First-principles data

| compound | space group | system | observed | method | remark | result |
|---|---|---|---|---|---|---|
| Hg2PCl2 | P2_1/c | - | - | DFT (r2SCAN) | - | formation energy from the elements -0.59 eV/atom |
| ordered fcc (L1_2) Ir3Nb at a degree of Nb richness of 0.46 | - | - | - | PBE surface energies in the Wulff construction | - | proportion of {100} facets 16.1 %; fractional area of the dominant facet family 58.2 % |
| CsNb2Se4 | Pmm2 | - | - | DFT (r2SCAN) | - | magnetization M 0.00 Bohr magnetons per atom |
| Si: the Si(001) surface with 1 As, 1 P and 4 H added, structure e28d6a | - | - | - | Our DFT code (PBEsol) | - | energy change from the start -4.01 eV |
| delafossite copper indium oxide | - | - | - | r2SCAN+rVV10 | - | magnetization M 0.00 Bohr magnetons per atom |
| Ag2CdSiS4 | I-42m | - | - | DFT (r2SCAN) | - | magnetization M 0.00 Bohr magnetons per atom |
| BaCCl | C2/m | - | - | vdW-DF-cx | - | density 3.83 g/cm^3; ΔE vs. competing phases 95 meV/atom |
| Pt3Zn | P2/m | - | - | DFT (r2SCAN) | - | density 18.26 g/cm^3; ΔE vs. competing phases 38 meV/atom; atomization energy per atom 4.95 eV/atom; density of states at the Fermi level 0.76 per eV per atom |
| LiCuSe | P4/nmm | - | - | DFT (r2SCAN) | - | magnetization M 0.00 Bohr magnetons per atom |
| GeTaS4 | P3m1 | - | - | r2SCAN+rVV10 | - | volume 19.7 Å3/atom |
| Cd4SiSe6 | Cc | point defect H_i | - | a hydrogen-like model (on r2SCAN+rVV10's band mass) | a hydrogen-like estimate | distance of the deepest charge transition level from the closer band edge 0.02 eV; donor transition level below the conduction band minimum 0.02 eV |
| Pd(100) surface at 450 K under an incident Pd flux of 0.2 ML/s | - | - | - | VASP (PBE) | - | terrace migration energy Em 0.737 eV; energy barrier for descending a step 0.901 eV; log₁₀ of the surface density of islands in 1/cm² 12.50; seed-layer fraction not covered at 1 monolayers 30.2 %; fraction of atoms that exchange places with seed atoms 0.0 % |
| Cs3Cu2I5 | Pnma | - | - | r2SCAN+rVV10 | - | self-trapping energy of the hole polaron 0.32 eV; ε_STH − ε_VBM 0.72 eV |
| thallium metaphosphate (TlPO3) | C222_1 | - | - | r2SCAN+rVV10 | - | volume 16.0 Å3/atom |
| Rb3Cd2Cl7 | I4/mmm | (001) surface | - | HSE06, with the vacuum from r2SCAN+rVV10 | - | IP (HSE06) 6.92 eV; E_vac − E_CBM (HSE06, most stable face) 2.99 eV |
| cubic GaN, doped with 10^16.5 cm⁻³ Mg, grown at 1000 °C with anion share 1 and 10^0 bar of hydrogen, annealed at 900 °C | - | - | - | Our DFT code (r2SCAN) | hydrogen from H2 or its compound with the anion, whichever gives it the lower chemical potential | electronic chemical potential μe at T = 300 K 0.211 eV |
| Th3As4 | I-43d | - | - | DFT (r2SCAN) | - | magnetization M 0.00 Bohr magnetons per atom |
| RbZn2(SeO3)2(OH) | P-1 | - | - | DFT (r2SCAN) | - | formation energy from the elements -1.33 eV/atom |
| LiTlO2 | I41/amd | - | - | DFT (r2SCAN) | - | ε∞ (r2SCAN) 5.93 |
| Li2AlON | P63mc | - | - | DD-r2SCANH | - | theoretical band gap 6.85 eV |
| Nb3NiSi3 | Immm | - | - | DFT-PBEsol | - | volume 14.8 Å3/atom |
| aluminum-doped 4H-SiC with a doping concentration of 10^17 cm⁻³, grown at 1400 °C and anion share 0.7 | - | - | - | VASP (PBEsol) | an upper limit | compensating charge density (log10 of the value in cm⁻³) 12 |
| LiY2Rh3(21-31) surface | R-3m | - | - | DFT (r2SCAN) | - | γ_surf 1.49 J/m2 |
| CsCu4Sb2(0001) surface | P6_3/mmc | - | - | r2SCAN+rVV10 | - | workfunction 1.57 eV |
| Y2RuIn | P4/mmm | - | - | r2SCAN+rVV10 | - | magnetization M 0.00 Bohr magnetons per atom |
| S defect in Al36Ga12N48 (+1% strain) | - | - | - | VASP (PBEsol, Makov-Payne) | - | depth of the (+/−) level -0.651 eV; defect correlation energy U 1.40 eV; vertical ionization energy of the defect 0.0844 eV |
| ScHfSb | Cmcm | - | - | r2SCAN+rVV10 | - | Wulff-averaged surface energy 1.13 J/m2; ECS flatness 1.63; Wulff shape elongation 1; formation energy of a 5 nm nanoparticle -0.540 eV/atom |
| calcite-type cadmium carbonate | - | - | volume 11.39 Å³/atom (diffraction) | DFT (r2SCAN) | - | volume 11.5 Å3/atom |
| Ba2Au | P6_3mc | - | - | r2SCAN+rVV10 | - | theoretical band gap 0.00 eV |
| Re5Al4Si6 | I4 | point defect H_i | - | DFT (r2SCAN) | - | single-atom hydrogen binding energy in the host -1.71 eV; relaxation volume of one H interstitial 4.4 Å3; M_tot(host cell + one H atom) − M_tot(host cell) 0.00 μ_B |
| TlAlO2 | R32 | - | - | the Bethe-Salpeter equation (on r2SCAN's bands) | - | S1 exciton binding energy (BSE) 0.348 eV; first bright exciton energy above S1 71 meV; total oscillator strength f_tot of the first bright exciton 2.82 per nm³; f_osc (first bright exciton, optimal polarization) 4.2 per nm³; energy of the lowest singlet exciton relative to the lowest triplet 153.6 meV |
| ZnTe doped to 10^18.25 cm⁻³ with phosphorus and grown at 550 °C with the anion chemical potential a fraction 0.6 of the way from the anion-poor to the anion-rich limit | - | - | - | HSE (33% exact exchange) defect and phase energies in mass action | - | supersaturation expressed as a chemical potential difference 0.165 eV |